Computed values

crystal  space group  system  theory  remark  result  lab value
Rh2CuAl4  R-3m  -  PBEsol+DMFT  -  largest lasting moment of a d shell in the paramagnet 0.000 μB; largest instantaneous moment of a d shell 1.076 μB; mass enhancement of the quasiparticles 1.032  -
SrCaPd2CuGe3  P1, No. 1  -1% axial strain in the [001] direction  r2SCAN  -  density of states within about 0.4 eV of the Fermi level 0.495 states/eV per atom; energy relative to the unstrained cell 0.312 meV/atom; uniaxial stress, positive in tension -0.549 GPa  -
WSe2  P-6m2  -1.5% biaxial strain in the (0001) plane  r2SCAN+rVV10  -  volume 20.8 Å³ per atom  unstrained WSe2 (P63/mmc): volume = 20.15 Å³/atom (diffraction)
Hg2Zn5S7  I-4m2, No. 119  ε_biax = -2% in the (001) plane  HSE06  -  strain normal to the (001) plane 2.425 %  -
K2Au2ZrTe4  C2  -  B1WC  doubtful: it includes the strain energy of another functional's geometry  energy relative to the C222 order with 100% unlike pairs 127.4 meV/atom  -
GdPd2Si2  I4/mmm, No. 139  -1.5% axial strain in the [001] direction  HSE06  -  volume 17.1 Å³ per atom  -
Cd2GaBiO6  R3, No. 146  -  vdW-DF2  -  theoretical band gap 0.00 eV  -
ZrRh  Cmmm, No. 65  -  PET-MAD-S 1.6 (machine-learned potential)  -  volume 17.8 Å³ per atom  ZrRh (Pm-3m): volume = 17.24 Å³/atom (diffraction)
Ca4PS2Cl  I4/mmm  -  PBEsol  -  elastic Debye temperature 429.3 K  -
HfMoSi2C4  P3m1  on the lattice of TiMoSi2C4  PBEsol  -  density of states within about 0.2 eV of the Fermi level 0.303 states/eV per atom  -
ordered PbS0.5Se0.5  -  ultrathin sheet  HSE06@PBE  -  theoretical band gap 1.81 eV  -
ScAl2Ga2N5  Imm2  -  PBEsol  -  hole mass (harmonic mean over directions) 0.862 m_e; shear modulus (Hill average) 77.84 GPa; Young's modulus (Hill average) 204.4 GPa; Poisson's ratio (Hill average) 0.313; longitudinal speed of sound in a polycrystal 8.031 km/s  -
C6H9N3Se2  P2_1, No. 4  -  LDA  doubtful: it includes the strain energy of another functional's geometry  energy of formation -0.13 eV per atom  -
V7Mo2  C2/m, No. 12  ε_biax = +1.5% in the (100) plane  PBEsol  -  density of states within about 0.2 eV of the Fermi level 1.336 states/eV per atom; energy relative to the unstrained cell 6.039 meV/atom; mean in-plane stress, positive in tension 4.856 GPa  -
FeIr2Zn  P4/mmm  +1% biaxial strain in the (001) plane  MVS  -  density of states within about 0.4 eV of the Fermi level 0.637 states/eV per atom; spin polarisation near the Fermi level -2.81 %; largest spin moment on one atom 3.161 μB  -
Al6C3N2  R-3m  -0.5% uniaxial strain along [1-100]  PBEsol  -  energy relative to the unstrained cell 0.222 meV/atom; uniaxial stress, positive in tension -1.304 GPa  -
Ag9InSn2  P-6m2  +3% biaxial strain in the (0001) plane, other dimensions held  r2SCAN  doubtful  energy relative to the unstrained cell 17.90 meV/atom  -
Al3Mo2Cu  P4/mmm, No. 123  ε_biax = +2% in the (001) plane  r2SCAN  -  strain normal to the (001) plane -1.227 %  -
Rh3NiGa2  P-3m1  -  MACE-MPA-0 (machine-learned potential)  -  shear modulus (Hill average) 57.22 GPa; Young's modulus (Hill average) 156.7 GPa; elastic constant C11 303.9 GPa; elastic constant C12 167.9 GPa; elastic constant C13 129.9 GPa; elastic constant C33 327.6 GPa  -
ordered Cd0.25Hg0.75Se0.75Te0.25  Amm2, No. 38  -  LDA  doubtful: it includes the strain energy of another functional's geometry  energy of formation -0.25 eV per atom  -
Pd2Pt6Zr  Imm2, No. 44  -  r2SCAN  -  energy of formation -0.54 eV per atom  -
Ti7Mo  P4/mmm, No. 123  -  r2SCAN  -  volume 16.9 Å³ per atom  -
ordered In0.8Al0.2P0.2As0.8  Cm, No. 8  ε_biax = +2% in the (001) plane  SevenNet-l3i5+D3(BJ) (machine-learned potential)  -  volume 27.2 Å³ per atom  -
cadmium orthostannate  Pbam, No. 55  -  SevenNet-l3i5 (machine-learned potential)  -  shear modulus (Hill average) 42.75 GPa; Young's modulus (Hill average) 116.0 GPa; Poisson's ratio (Hill average) 0.356; longitudinal speed of sound in a polycrystal 5.134 km/s; transverse speed of sound in a polycrystal 2.426 km/s; elastic Debye temperature 343.0 K  -